DFT results

Within DFT (PBEsol), B2 CoFe [Pm-3m, No. 221] ((001) biaxial strain, ε = -3%) is found to have a near-Fermi-level density of states (DOS, window half-width ≈ 0.2 eV) of 0.804 states/eV per atom, an average vF of 3.518 10⁵ m/s, a spin polarisation in the vicinity of the Fermi level of -64.04 %, a largest local magnetic moment (spin contribution) of 2.637 Bohr magnetons, a total energy per atom referenced to zero strain of 15.44 meV/atom and an average of the two in-plane principal stresses (tension taken as positive) of -6.601 GPa. When unstrained CoFe (ordered CsCl type, Pm-3m) is measured, the ordered moment is 3.05 μB (for Fe, approximate). Within RPBE, Fe2IrPd [P4/mmm, No. 123] ((001) biaxial strain, ε = -1.6%) is found to have a largest local magnetic moment (spin contribution) of 2.808 Bohr magnetons. zirconium titanate (ZrTiO4) [I-4m2, No. 119] ((001) biaxial strain, ε = -1%) was studied in rigid-ion Morse (force field), where its cell volume per atom equals 12.8 Å³/atom. In2GaAlN4 [Cm] (+1.5% uniaxial strain along [100]) was studied in DFT (PBEsol), where its average electron effective mass equals 0.08 m_e. AlBiFe2O6 [R3] was studied in DFT (PBE) (remark: doubtful: it includes the strain energy of another functional's geometry), where its enthalpy of formation equals -1.58 eV atom⁻¹. Within MACE-MPA-0 (machine-learned potential), ScInBi2O6 [R3] is found to have a C44 of 35.09 GPa, a ν (Hill average) of 0.307, a polycrystalline longitudinal sound velocity of 4.173 km s⁻¹, a shear sound speed (polycrystalline) of 2.202 km s⁻¹ and a θD from elastic constants of 299.8 K. HfTiZr2O8 [I-42m, No. 121] ((001) biaxial strain, ε = +1.5%) was studied in DFT (r2SCAN), where its lowest Γ-point phonon frequency excluding acoustic modes (imaginary reported as negative) equals 94.82 cm-1, its orientationally averaged electronic relative permittivity εr,∞ equals 5.181, its isotropically averaged refractive index n(λ → ∞) equals 2.276 and its Δn (ne − no) equals -0.165. Within DFT-LDA, B3AlN4 [P3m1, No. 156] is found to have a cell volume per atom of 6.8 Å³/atom. CdTe5 [Pmna, No. 53] (under uniaxial strain of +0.5% in the [010] direction) was studied in PBE+D3(BJ), where its near-Fermi-level density of states (DOS, window half-width ≈ 0.4 eV) equals 0.512 states/eV per atom and its uniaxial stress (+ tensile, − compressive) equals 0.368 GPa. Within DFT (PBEsol), Nb5Pt3Si8 [Pm] is found to have a cell volume per atom of 14.9 Å³/atom. Pb3ZrTi2O9 [P4mm, No. 99] ((001) biaxial strain, ε = +1.5%) was studied in DFT (PBE), where its theoretical min. direct gap equals 2.445 eV. MnCuTe2 [P-3m1] (on the lattice of MnFeTe2) was studied in DFT (PBEsol), where its theoretical band gap equals 0.00 eV. A two-dimensional crystal of molybdenum trioxide (MoO3) (biaxially strained in plane by -1.2%) was studied in DFT (PBEsol), where its electron affinity (EA) equals 6.96 eV. Within DFT (r2SCAN), CSi2 [C2/m, No. 12] is found to have a near-Fermi-level density of states (DOS, window half-width ≈ 0.4 eV) of 0.274 states/eV per atom. spinel MgRh2O4 [Fd-3m, No. 227] was studied in MACE-MPA-0 (machine-learned potential), where its cell volume per atom equals 11.6 Å³/atom. In experiments on it, the volume is 11.08 Å³/atom (diffraction). Within DFT (PBEsol), CuGa5Se8 [P-42m, No. 111] (under uniaxial strain of -2.4% in the [110] direction) is found to have a theoretical min. direct gap of 0.464 eV. Within DFT-LDA, Pb3SiC2 [P3m1, No. 156] is found to have a cell volume per atom of 20.0 Å³/atom. Within MACE-MPA-0 (machine-learned potential), CdZnSi4O10 [Amm2, No. 38] is found to have a lowest Γ-point phonon frequency excluding acoustic modes (imaginary reported as negative) of 75.73 cm-1. MgLu2O4 [I4/mmm, No. 139] was studied in LAK, where its orientationally averaged effective hole mass (harmonic average) equals 1.354 m_e. Within SevenNet-l3i5 (machine-learned potential), CaIn2Al2 [Imm2] is found to have an enthalpy of formation of -0.19 eV atom⁻¹. Within r²SCAN+rVV10, Al5NP2As2 [R3m, No. 160] (remark: doubtful: it includes the strain energy of another functional's geometry) is found to have an enthalpy of formation of -0.61 eV atom⁻¹. Ge2SSe [Pmn21, No. 31] ((010) biaxial strain, ε = +1.2%) was studied in HSE06@PBE, where its theoretical band gap equals 1.65 eV. In experiments on unstrained Ge2SSe (alloy, Pnma), the band gap is 1.28 eV (optical absorption). Within SevenNet-l3i5 (machine-learned potential), V2W3C2N3 [Pm] is found to have a lowest Γ-point phonon frequency excluding acoustic modes (imaginary reported as negative) of 86.09 cm-1. indium bismuthide (InBi) [P4/nmm, No. 129] (under uniaxial strain of -2.4% in the [001] direction) was studied in PBE+D3(BJ) (remark: doubtful), where its near-Fermi-level density of states (DOS, window half-width ≈ 0.2 eV) equals 0.344 states/eV per atom. WMoRu3Co3 [Pm] was studied in SevenNet-l3i5 (machine-learned potential), where its lowest Γ-point phonon frequency excluding acoustic modes (imaginary reported as negative) equals 56.01 cm-1. Nb3RuN4 [P3m1, No. 156] ((0001) plane strained biaxially by +1.5%, remaining dimensions unchanged) was studied in DFT (PBEsol), where its near-Fermi-level density of states (DOS, window half-width ≈ 0.2 eV) equals 0.454 states/eV per atom, its total energy per atom referenced to zero strain equals 9.526 meV/atom and its average of the two in-plane principal stresses (tension taken as positive) equals 9.583 GPa. L10 CoNi [P4/mmm, No. 123] (at p = 10 GPa) was studied in DFT (PBEsol), where its lowest Γ-point phonon frequency excluding acoustic modes (imaginary reported as negative) equals 219.8 cm-1. Within DFT (r2SCAN), CSi3 [P-4m2] is found to have a density of states at the Fermi level of 0.064 states/eV per atom. Within DFT (PBEsol), AgInCuSn [Pm] is found to have a cell parameter a of 5.484 Å, a lattice constant b of 4.246 Å, a c of 6.716 Å, a density of 8.603 g/cc, a mean NN distance of 2.701 Å and a β (conventional cell) of 91.41 degrees. Ca2MgMn3 [Ama2, No. 40] was studied in DFT (PBE), where its enthalpy of formation equals 0.32 eV atom⁻¹. C [Fd-3m] (+2% biaxial strain in the (001) plane, other dimensions held) was studied in PBE+D3(BJ), where its theoretical band gap equals 3.62 eV. Experimentally, unstrained C (diamond, Fd-3m) has a band gap of 5.47 eV (300 K). InTe [Fm-3m] (-3% uniaxial strain along [001]) was studied in DFT (PBEsol), where its cell volume per atom equals 28.5 Å³/atom. Experimentally, unstrained InTe (Fm-3m) has a volume of 29.22 Å³/atom (diffraction).